DFT results

| Crystal | Space group | Case | Functional | Result | experimental value |
|---|---|---|---|---|---|
| BeZn2HgTe4 | P-42m | - | DD-PBE0+SOC | calculated smallest direct gap 1.276 eV | - |
| TiZr₅O₃ | P31m, #157 | - | GGA-PBEsol | longitudinal speed of sound in a polycrystal 6.605 km/s; transverse speed of sound in a polycrystal 3.643 km/s; elastic Debye temperature 488.8 K | - |
| famatinite-type In₀.₇₅Ga₀.₂₅As | - | - | PET-OMAD-S (machine-learned potential) | elastic constant C44 35.33 GPa; Poisson's ratio (Hill average) 0.293; Vickers hardness (empirical estimate) 4.007 GPa; longitudinal speed of sound in a polycrystal 4.046 km/s; transverse speed of sound in a polycrystal 2.190 km/s; elastic Debye temperature 243.2 K | - |
| NiCr₂ | Fd3̄m, #227 | - | optPBE-vdW | volume 12 Å³/atom | - |
| α-bismuth iron oxide | - | -1% biaxial strain in the (0001) plane | r²SCAN | lowest optical phonon at the zone centre (negative if imaginary) 85.06 cm⁻¹ | - |
| NaAuBaTeSe | P2 | -2.4% uniaxial strain along [010], other dimensions held | M05-2X | calculated band gap 5.0 eV | - |
| tetradymite-type Bi₂Se₂Te | - | at 3 GPa | BLYP+D3(BJ) | calculated band gap 0.5 eV | Bi2Se2Te (alloy, R-3m) at ambient pressure: band gap = 0.25 eV (ARPES at 10-80 K) |
| ordered HfSn₀.₅Si₀.₅O₄ | I4̄m2, #119 | - | MACE-MPA-0 (machine-learned potential) | elastic Debye temperature 395.9 K | - |